According to DFT-PBEsol, cubic La₃YAl₄O₁₂ (Im3̄m) (remark: doubtful: the cell and its end members may not have kept one structure) has a LaAlO₃–YAlO₃ mixing energy (Pm3̄m endmembers as reference) of 3.047 meV atom⁻¹.
At the optB88-vdW level, a (010)-oriented surface of beta-platinous iodide (12.8 Å film) shows an electron affinity (EA) of 5.37 eV.
At the PET-MAD-S 1.6 (machine-learned potential) level, ZrWSi4 (F222) shows a V/N of 14.7 Å³ per atom.
According to DFT-PBEsol, Ni_Cu (9-fold site) in cuprostibite (dicopper antimonide) (1 in 16) has a mean density of states in a window of roughly ±0.4 eV centred on E_F of 0.321 states/eV per atom.
According to RPBE+D3, Br substituting for S (site 2 of 3) in Na2Sr2CS (P-6) (1 in 6) (remark: doubtful: the moment doesn't fit the electron count, so bands are partly filled on this k-mesh) has a total spin moment per cell of 0.555 Bohr magnetons and a largest local magnetic moment (spin contribution) of 0.012 Bohr magnetons.
According to DFT-PBE, bct Sn (I4/mmm) has a mean density of states in a window of roughly ±0.4 eV centred on E_F of 0.551 states/eV per atom.
At the MACE-MPA-0+D3(BJ) (machine-learned potential) level, triclinic InGa₂Al₃As₄P₂ (P1) shows a V/N of 22.7 Å³ per atom.
According to DFT-PBE, rhombohedral TiNbC₂ (R3̄m) (remark: doubtful: it includes the strain energy of another functional's geometry) has a ΔH_f of -0.78 eV per atom.
According to r2SCAN+rVV10, the (10-10) surface of hcp Sc (P63/mmc) (8.6 Å film) has a calculated band gap of 0.00 eV. When bulk Sc (P63/mmc) is measured, the band gap is 0 eV (a metal, no gap).
According to DFT-r2SCAN, V_Bi⁰ in rhombohedral lithium bismuthate (R3̄) (40-atom cell, from the pure elements) (remark: doubtful) has an energy of formation of 9.86 eV.
According to DFT-PBE, the (111) surface of K (Im-3m) (21.2 Å film) has a calculated band gap of 0.00 eV. When bulk K (bcc, Im-3m) is measured, the band gap is 0 eV (a metal, no gap).
According to PET-OMat-S (machine-learned potential), Oᵢ⁰ in bixbyite lanthanum(III) oxide (40-atom cell, La-rich) has an energy of formation of 6.25 eV.
According to DFT (LDA), the (110) surface of RbAuO (I4/mmm) (7.0 Å film) has an electron affinity (EA) of 1.72 eV.
According to DFT (LDA), Tl substituting for Pb (site 3 of 3) in MgPb3O4 (P4mm) (1 in 12) (remark: doubtful: it includes the strain energy of another functional's geometry) has a substitution energy E_sub of 1.47 eV.
According to DFT-PBE, cubic trisodium oxybromide (Pm3̄m) has a unit-cell parameter a of 4.610 Å. Measurements on Na3OBr (Pm-3m) find a = 4.566 Å (295 K, powder X-ray diffraction).
According to DFT-PBEsol, the (010) surface of CGeSi4 (Imm2) (5.4 Å film) has a mean density of states in a window of roughly ±0.2 eV centred on E_F of 0.446 states/eV per atom.